With r2SCAN+rVV10, we obtain for Y7Pd2Te2 [Imm2] a bulk elastic modulus of 65 GPa. Calculations on ScAsO3 [P21/m] with r²SCAN yield a density of 3.42 g/cm³, an E$_{hull}$ (compound itself excluded from the hull) of 56 meV/atom and a cohesive energy (E$_{coh}$) of 5.59 eV atom⁻¹. With r²SCAN, we obtain for Ti$_{6}$O$_{2}$N$_{3}$ [C2/m, No. 12] an atomic volume of 10.3 Å³/atom. With r²SCAN, we obtain for AgLa$_{3}$N [Cmcm, No. 63] a density of 6.81 g/cm³, an E$_{hull}$ (compound itself excluded from the hull) of 32 meV/atom, a cohesive energy (E$_{coh}$) of 4.62 eV atom⁻¹ and a D(E$_{F}$) of 0.88 per eV per atom. With r²SCAN, we obtain for Os$_{2}$PbO$_{6}$ [P$\bar{3}$1m, No. 162] a net magnetization of 0.00 μB per atom. Calculations on Mg2CdSe3 [I-4m2] with r2SCAN+rVV10 yield a density of 4.11 g/cm³, an E$_{hull}$ (compound itself excluded from the hull) of 18 meV/atom and a cohesive energy (E$_{coh}$) of 3.38 eV atom⁻¹. Calculations on Ir$_{5}$Ru$_{3}$ [I$\bar{4}$m2, No. 119] with r²SCAN yield a density of 18.83 g/cm³, an E$_{hull}$ (compound itself excluded from the hull) of 11 meV/atom, a cohesive energy (E$_{coh}$) of 6.85 eV atom⁻¹ and a D(E$_{F}$) of 0.88 per eV per atom. With r²SCAN, we obtain for IrMg$_{4}$La [P$\bar{6}$2m, No. 189] a ΔH$_{f}$ of -0.29 eV atom⁻¹. Calculations on Pd$_{3}$Rh$_{2}$ [R$\bar{3}$m, No. 166] with a calculation of the electrons' pair interaction (RPA screening on LDA's bands) yield an electron-electron repulsion parameter μ of 0.58. With HSE06, we obtain for yttrium(III) sulfate [R$\bar{3}$c, No. 167] a calculated minimum direct band gap of 7.78 eV. With r²SCAN, we obtain for CrTiAs [P$\bar{6}$2m, No. 189] a bulk elastic modulus of 116 GPa. With r2SCAN, for its lowest face, we obtain for trinickel silicide [Pm$\bar{3}$m, No. 221] a surface energy of 2.17 J/m^2 and a workfunction ϕ of 5.08 eV. With r²SCAN, we obtain for ZrSrN$_{2}$ [R$\bar{3}$m, No. 166] an electronic part of the relative permittivity at the r²SCAN level of 9.07. Calculations on ordered Sr$_{0.25}$Ca$_{0.75}$VP$_{2}$O$_{8}$ [C2/m, No. 12] with r2SCAN+U yield an atomic volume of 12.1 Å³/atom. Measurements on InTe (tetragonal TlSe-type, I4/mcm) find a band gap of 0.4 eV (77 K, scanning tunnelling spectroscopy). With HSE06+D3, we obtain for indium monotelluride [R3m, No. 160] a calculated band-gap energy of 0.87 eV. With the study of doping limits (r2SCAN, against HSE06's band edges), we obtain for half-Heusler MgLiSb an n-type doping limit below the CBM of 0.131 eV and a lowest Fermi level attainable by p-type doping, referenced to the VBM of 0.12 eV. Calculations on Sn4GeTe4Se [R3m] with the study of doping limits (r2SCAN, against HSE06's band edges) yield an n-type doping limit below the CBM of 0.624 eV and a lowest Fermi level attainable by p-type doping, referenced to the VBM of -0.56 eV. Calculations on SnLaH [Cmcm, No. 63] with r²SCAN yield a modulus of rigidity of 40 GPa and a Young's modulus E of 100 GPa. With r²SCAN, we obtain for Ag$_{5}$Pt [P$\bar{6}$2m, No. 189] an elongation of the equilibrium morphology of 1.05, a flatness of the equilibrium crystal habit of 1, a ⟨γ⟩_Wulff of 1.07 J/m^2, a formation energy of a 5-nanometer particle of 0.131 eV atom⁻¹ and a sphericity of the equilibrium crystal shape of 0.95. Calculations on Sc$_{6}$BiTe$_{3}$ [P2$_{1}$/m, No. 11] with r²SCAN yield a bulk elastic modulus of 61 GPa. With DD-r2SCANH with spin-orbit coupling, we obtain for sulvanite-type copper vanadium telluride an E$_{g}$^dir − E$_{g}$ (DD-r2SCANH) of 0.34 eV. With the study of adsorption in HSE06 (starting from r2SCAN+rVV10's structures), we obtain for InZn$_{2}$AgTe$_{4}$(001) surface [I$\bar{4}$2m, No. 121] a HSE06 adsorption energy of CO of -0.02 eV. Calculations on BiDyBa$_{2}$O$_{6}$ [C2/m, No. 12] with r²SCAN (remark: 4f moments left out) yield a net magnetization of 0.00 μB per atom. Calculations on Pt2MnAl [I4/mmm] with r²SCAN yield a density of 13.37 g/cm³, an E$_{hull}$ (compound itself excluded from the hull) of 54 meV/atom, a cohesive energy (E$_{coh}$) of 5.43 eV atom⁻¹ and a D(E$_{F}$) of 0.26 per eV per atom.